Ti3CrSe8 (No. 164) | HSE06 hybrid DFT | largest spin moment on one atom: 3.024 μB
Sb2AsS2 (No. 12) | HSE06+D3 | theoretical smallest direct gap: 0.824 eV
elemental phosphorus (P) (No. 205), at p = 4.5 GPa | rev-vdW-DF2 (remark: doubtful) | density of states within about 0.4 eV of the Fermi level: 0.370 states/eV per atom
lanthanum orthotantalate (LaTaO4) (No. 61) | DFT (PBEsol) | mean electron effective mass: 0.52 electron masses
ZrAg5 (No. 123) | EAM (force field) | lowest optical phonon at the zone centre (negative if imaginary): 59.91 cm⁻¹
Li6TaBiO8 (No. 42) | HSE06 hybrid DFT | longest distance from Bi to its first shell of neighbours: 2.190 Å
Ba2OTe (No. 129) | DFT (PBEsol) | theoretical band gap: 1.68 eV [lab value: optical gap = 2.93 eV (for light polarised perpendicular to c, at an unstated temperature, by optical absorption, on a thin flake of a single crystal)]
molybdenum(III) fluoride (MoF3) (No. 221) | SCAN+rVV10 | net magnetic moment: 0.75 μB per atom
Ag2ZnSiO4 (No. 7), under biaxial strain of +1.6% in the (001) plane, other dimensions fixed | r2SCAN meta-GGA | energy relative to the unstrained cell: 4.336 meV/atom | mean in-plane stress, positive in tension: 3.561 GPa
K5CuO2Te (No. 123) | DFT (PBEsol) | shear modulus (Hill average): 11.31 GPa | Young's modulus (Hill average): 29.44 GPa | elastic constant C11: 45.63 GPa | elastic constant C12: 9.12 GPa | elastic constant C13: 15.74 GPa
CrGeAl2 (No. 139), at p = 15 GPa | DFT (PBEsol) | volume: 12.8 Å³ per atom
Y6Ir4AgAu (No. 139) | MACE-MPA-0 (machine-learned potential) | lowest optical phonon at the zone centre (negative if imaginary): 47.77 cm⁻¹
caesium manganese bromide (CsMnBr3) (No. 194) | HSE06 hybrid DFT (remark: not the ground state) | theoretical band gap: 3.53 eV
HfMoZr4N6 (Pm), +1.2% uniaxial strain along [001] | r2SCAN meta-GGA | volume: 11.7 Å³ per atom
NiSb2O6 (Cmmm) | SevenNet-0 (machine-learned potential) | volume: 11.7 Å³ per atom
BiScOS2 (No. 129) | vdW-DF-cx | bulk modulus: 80 GPa
Ta4Ir (I4/m) | PET-OMat-S (machine-learned potential) | elastic constant C44: 83.20 GPa | Poisson's ratio (Hill average): 0.347 | longitudinal speed of sound in a polycrystal: 4.307 km/s | transverse speed of sound in a polycrystal: 2.083 km/s | elastic Debye temperature: 269.2 K
La6CoSn2 (No. 189), under biaxial strain of +1.5% in the (0001) plane | r2SCAN+rVV10 | density of states within about 0.2 eV of the Fermi level: 1.243 states/eV per atom | energy relative to the unstrained cell: 3.415 meV/atom | mean in-plane stress, positive in tension: 1.175 GPa
Mg2Ir3Ga (No. 166), constrained to the Mg2Co3Ga lattice | SevenNet-l3i5 (machine-learned potential) | shear modulus (Hill average): 57.38 GPa | Young's modulus (Hill average): 161.8 GPa | elastic constant C11: 584.3 GPa | elastic constant C12: 402.4 GPa | elastic constant C13: 159.5 GPa | elastic constant C33: 324.1 GPa
WCr2PtC (No. 123), under biaxial strain of +1% in the (001) plane | SevenNet-l3i5 (machine-learned potential) | volume: 12.8 Å³ per atom
Ti2Mo5 (No. 139) | HSE12s | volume: 15.4 Å³ per atom
MnRh2S4 (No. 227) | evGW0@r2SCAN | theoretical smallest direct gap: 1.440 eV
As2S2Se (No. 160), constrained to the Sb2S2Se lattice | B1WC | theoretical smallest direct gap: 1.214 eV
Zn8S5Se2Te (P3m1) | LAK | onset of strong absorption (10 per μm): 3.831 eV | reflectance at 589 nm: 18.60 % | refractive index at 589 nm: 2.517 | extinction coefficient at 589 nm: 0.006 | refractive index at 193 nm: 2.774 | extinction coefficient at 193 nm: 2.095
SnCdTe2 (No. 160) | MS2 (remark: doubtful: it includes the strain energy of another functional's geometry) | formation energy: -0.13 eV per atom
Mg3Y4Ga (No. 123), under biaxial strain of +4.5% in the (001) plane | PET-OMat-S (machine-learned potential) | volume: 27.2 Å³ per atom
Sn2SeTe, sheet, biaxial in-plane strain ε = +1.2% | HSE06 hybrid DFT | theoretical band gap: 1.00 eV
wurtzstannite copper zinc tin sulphide, under biaxial strain of -2.4% in the (010) plane | HSE06 hybrid DFT | volume: 19.6 Å³ per atom [lab value: unstrained Cu2ZnSnS4 (I-4): volume = 20.02 Å³/atom (293 K, diffraction)]
AlW4Mo5 (No. 123) | DFT (PBEsol) (remark: doubtful) | density of states within about 0.2 eV of the Fermi level: 0.680 states/eV per atom
W2Ni (I4/mcm) | DFT (PBEsol) | density of states within about 0.2 eV of the Fermi level: 1.002 states/eV per atom
indium selenochloride (InSeCl) (No. 59), constrained to the ScSeCl lattice | r2SCAN+D3(BJ) | theoretical smallest direct gap: 1.125 eV
Hf2W2N3 (No. 44), under biaxial strain of -3% in the (010) plane | r2SCAN meta-GGA (remark: doubtful) | longest distance from W to its first shell of neighbours: 2.252 Å